First-principles data

[PBEsol] alpha-O8V2Zn3, substitutional Fe on the Zn site (Fe_Zn) (site 1 of 2), 1 out of 6 (remark: doubtful): calculated widest gap near the Fermi level = 0.933 eV [experiment: undoped O8V2Zn3 (Cmce): band gap = 2.96 eV (powder, UV-vis absorption edge with integrating sphere)]
[r2SCAN+SOC] CaGa2Pt3 in #191: volume = 18 Å³ per atom
[rVV10] Bi2SbScTe6 in #6: bulk modulus = 32 GPa
[r2SCAN+D3(BJ)-ATM] Ca2ZrO4 in Pbam, (100) surface, 5.7 Å film: ionization potential = 5.3 eV
[PBEsol] Ni8Sb (110) surface in #139, film thickness 10.6 Å: surface energy = 2.7 J/m²
[PBEsol] GePRu2Sr in #107, neutral Ge self-interstitial (Ge_i), 25 atoms/cell: density of states within about 0.4 eV of the Fermi level = 0.363 states/eV per atom
[PBEsol] BiLaO3 (100) surface in #62, film thickness 9.7 Å: surface energy = 0.7 J/m²
[HSE06] Sc4RhPd2Au in R-3m, (10-10) surface, 4.0 Å film: calculated band gap = 0.0 eV
[r2SCAN] NiCu6 in C2/m, (001) surface, 7.5 Å film: density of states within about 0.2 eV of the Fermi level = 0.407 states/eV per atom
[HSE12s] Mo6NbW3 (010) surface in #11, film thickness 6.7 Å: density of states within about 0.2 eV of the Fermi level = 0.712 states/eV per atom
[LDA] Ca2PdPt (110) surface in #225, film thickness 9.7 Å (remark: doubtful: it includes the strain energy of another functional's geometry): surface energy = 1.0 J/m²
[HISS] Te3V2 in #148 (remark: not the ground state; doubtful): volume = 26 Å³ per atom